{"formula": "tetragonal Ag1 Cu1 Ge1 Hg1 S4", "sg": "I-4", "xc": "hybrid DFT (HSE06)", "volume per atom [Å³ per atom]": 21.7}
{"formula": "tetragonal Cu3 Zr4", "sg": "I4/mmm", "xc": "DFT (r2SCAN)", "volume per atom [Å³ per atom]": 18.2}
{"formula": "orthorhombic Cu5 Ni1", "sg": "Cmmm", "case": "at 10 gigapascals", "xc": "hybrid DFT (HSE06)", "volume per atom [Å³ per atom]": 11.0}
{"formula": "orthorhombic Al1 Cu3 Pt1", "sg": "Imm2", "xc": "DFT-PBEsol", "volume per atom [Å³ per atom]": 12.6}
{"formula": "tetragonal Ga1 Si1 Sn1 Y1", "sg": "P4/mmm", "xc": "hybrid DFT (HSE06)", "volume per atom [Å³ per atom]": 21.1}
{"formula": "pseudobrookite-type Al2TiO5", "case": "under biaxial strain of +2.4% in the (001) plane", "xc": "DFT (r2SCAN)", "volume per atom [Å³ per atom]": 10.5}
{"formula": "tetragonal Hf1 O2", "sg": "P4_2/nmc", "case": "+0.8% uniaxial deformation along [110]", "experimental value": "unstrained Hf1 O2 (P21/c): volume = 11.53 Å³/atom (diffraction)", "xc": "DFT-PBEsol", "volume per atom [Å³ per atom]": 10.8}
{"formula": "monoclinic Al4 Co1 Cu2", "sg": "C2/m", "case": "under biaxial strain of +2% in the (001) plane", "xc": "DFT (r2SCAN)", "volume per atom [Å³ per atom]": 13.4}
{"formula": "Co2AuSn4", "sg": "R-3m", "xc": "DFT (r2SCAN)", "volume per atom [Å³ per atom]": 19.3}
{"formula": "antiferrodistortive SrTiO3", "experimental value": "volume = 11.84 Å³/atom (diffraction)", "xc": "optB88-vdW", "volume per atom [Å³ per atom]": 12.2}
{"formula": "Ru4CoPtAl6", "sg": "P4/mmm", "xc": "DFT-PBEsol", "volume per atom [Å³ per atom]": 13.0}
{"formula": "Mn2Co3Al", "sg": "Cmmm", "case": "+0.5% uniaxial strain along [001]", "xc": "DFT-PBEsol", "volume per atom [Å³ per atom]": 11.1}